DFT results

orthorhombic magnesium germanium nitride (space group Pna2$_1$) by r2SCAN+rVV10 -> formation energy -0.8 eV/atom
BaHf(BO$_3$)$_2$ (space group R$\bar{3}$c) by r2SCAN -> electronic permittivity by r2SCAN 3.20
PtBe (space group P2$_1$3), (100) surface by r2SCAN -> surface energy 1.9 J/m2
Sr3As4Te3 (space group P2/c) by HSE06 -> calculated band gap 0.8 eV
Bi$_2$HgO$_4$ (space group P2$_1$/c) by r2SCAN+rVV10 -> volume 17 Å³/atom
RuIr$_3$Te$_8$ (space group P$\bar{3}$m1), (0001) surface by the study of adsorption in HSE06 (starting from r2SCAN's structures) -> adsorption energy of C by HSE06 3.76 eV, adsorption energy of C less that of CH3 by HSE06 2.98 eV
MgZn2-type YRu$_2$, (10$\bar{1}$0) surface by r2SCAN -> surface energy 2.0 J/m2
Ba$_2$Sr$_4$Al$_3$Sb$_3$O$_{18}$ (space group I4/mmm) by HSE06 -> calculated band gap 3.8 eV
Fe2AlB2 (space group Pbam) by r2SCAN -> bulk modulus 246 GPa [measured: Fe2AlB2 (Cmmm): bulk modulus 162.4 GPa (298 K, mechanical resonance)]
KO3SbSn (space group P213) by r2SCAN -> formation energy -1.5 eV/atom
Cs$_2$LiCeF$_6$ (space group Fm$\bar{3}$m) by r2SCAN+U -> volume 18 Å³/atom
Hf$_{10}$RuSb$_5$ (space group I422) by r2SCAN -> elongation of the equilibrium shape 1, flatness of the equilibrium shape 1.02, share of the equilibrium shape on its main form of face 26 %, mean surface energy of the equilibrium shape 1.53 J/m², formation energy of a 5 nm particle -0.313 eV per atom, sphericity of the equilibrium shape 0.97
CsRbGdLuO$_4$ (space group P2/m), (111) surface by r2SCAN+rVV10 -> surface energy 0.6 J/m2
Hf6MnOs5 (space group Immm) by r2SCAN -> shear modulus 121 GPa, Young's modulus 307 GPa
BaZrO$_3$ (barium zirconium oxide) (space group I4/mcm) by r2SCAN -> formation energy -3.6 eV/atom [measured: BaZrO3 (Pm-3m): formation enthalpy -1779.5 kJ/mol (298 K)]
Zr$_3$N$_4$ (trizirconium tetranitride) (space group P2$_1$/m) by PBEsol -> formation energy -1.6 eV/atom
ScNi (space group Pm$\bar{3}$m) by r2SCAN -> formation energy -0.5 eV/atom [measured: formation enthalpy -89.4 kJ/mol (powder, direct synthesis calorimetry)]
NaMn4B4 (space group P42/n) by r2SCAN -> formation energy -0.1 eV/atom
ordered Ga$_{0.5}$Al$_{1.5}$O$_3$ (space group R$\bar{3}$) by G₀W₀@r2SCAN -> calculated band gap by G0W0 8.19 eV [measured: Ga0.5Al1.5O3 (alloy, R-3c): band gap 7.88 eV (film, XPS energy-loss onset)]
Sr$_2$BeSb$_2$ (space group Ibam), (100) surface by r2SCAN+rVV10 -> surface energy 0.5 J/m2
Ba$_5$Nb$_5$O$_{14}$ (space group P2/m), neutral point defect v$_\text{O}$, O-rich by r2SCAN -> formation energy 6.2 eV
Mo$_2$GaN (space group P6$_3$/mmc) by r2SCAN -> volume 13 Å³/atom
CrB$_6$O$_{12}$ (space group R$\bar{3}$), double counting: following, kelvin: 600 by r2SCAN+DMFT at 600 K -> magnetic ions' share of the states at the poorer edge of the gap by DMFT, taken as 0 if there is no gap or a wide band sets it 0.00 %
ZnBeTe$_2$ (space group I$\bar{4}$2d), anion: Te by r2SCAN+rVV10 -> energy of hydrolysis to H2Te -1.72 eV per H₂O
MnFe$_2$Ni (space group P4/mmm), (111) surface by r2SCAN -> surface energy 2.1 J/m2
KSr2Ni2Ir4Si4As2 (space group I4/mmm) by r2SCAN -> magnetic moment 0.0 μB/atom
RbKCu2Te2 (space group P-3m1) by the study of doping limits (r2SCAN, against HSE06's band edges) -> p-type doping limit above the valence-band top -1.15 eV, n-type doping limit below the conduction-band bottom 1.00 eV
Hg$_3$ZnTeS$_3$ (space group R3m) by r2SCAN -> bulk modulus 54 GPa
NbPt (space group P4/nmm) by r2SCAN -> volume 16 Å³/atom
Ce3Ge2Si (space group Cmcm), (010) surface by RPBE -> adsorption energy of N by RPBE -1.02 eV
Zr$_9$Pd$_8$N$_6$ (space group R32) by r2SCAN -> formation energy -1.2 eV/atom
Zn$_4$HfTe$_6$ (space group P$\bar{3}$m1) by r2SCAN -> density 6.06 g/cm³, energy above competing phases 138 meV/atom, cohesive energy 2.90 eV/atom, states at Fermi level 0.30 per eV per atom